Calculated properties

the yttrium iridium boride YIr3B2 [P6/mmm] was studied in r2SCAN+rVV10, where its cell volume per atom equals 13.3 Å3/atom. As measured, YIr3B2 (C2/m) has a volume of 13.18 Å³/atom (diffraction). Within PBEsol, the lithium ruthenium germanide LiRuGe [P4/nmm] is found to have a cell volume per atom of 16.1 Å3/atom. the lanthanum osmium germanide LaOsGe2 [P21/m] was studied in r2SCAN, where its cell volume per atom equals 20.9 Å3/atom. intermetallic TbThAl4 [P6/mmm] was studied in r2SCAN, where its cell volume per atom equals 21.8 Å3/atom.